DFT results

Calculations on AuInO2 [P63/mmc] with r2SCAN meta-GGA yield a volume of 14.8 Å³ per atom. Calculations on VW4Ge [I4/mmm] with r2SCAN meta-GGA yield a volume of 15.9 Å³ per atom. Calculations on triclinic NaMnW2O8 [P-1] with r2SCAN meta-GGA yield a volume of 14.0 Å³ per atom. Calculations on tetragonal MgAu2 [I4/mmm] with r2SCAN meta-GGA yield a volume of 17.6 Å³ per atom. Calculations on tetragonal Cs2Rb [P42/mnm] with r2SCAN meta-GGA yield a volume of 114.1 Å³ per atom. With HSE06 hybrid DFT, we obtain for orthorhombic Ca2BiVO6 [Cmc21] a volume of 14.9 Å³ per atom. With r2SCAN meta-GGA, we obtain for hexagonal Cu3Tl2Sn [P6/mmm] a volume of 19.9 Å³ per atom. Calculations on tetragonal TaPd2 [I4/mmm] with DFT-LDA yield a volume of 15.2 Å³ per atom. When TaPd2 (Immm) is measured, the volume is 15.36 Å³/atom (diffraction). Calculations on hexagonal Zr36TiAl17C18 [P-6m2] with r2SCAN meta-GGA yield a volume of 17.4 Å³ per atom. With HSE06 hybrid DFT, we obtain for Li7NbO6 [R3] a volume of 9.1 Å³ per atom. With r2SCAN meta-GGA, we obtain for hexagonal Ta4PbC2PS2 [P-6m2] a volume of 16.4 Å³ per atom. Calculations on tetragonal HfPd5Bi2 [I4/mmm] with r2SCAN meta-GGA yield a volume of 20.9 Å³ per atom.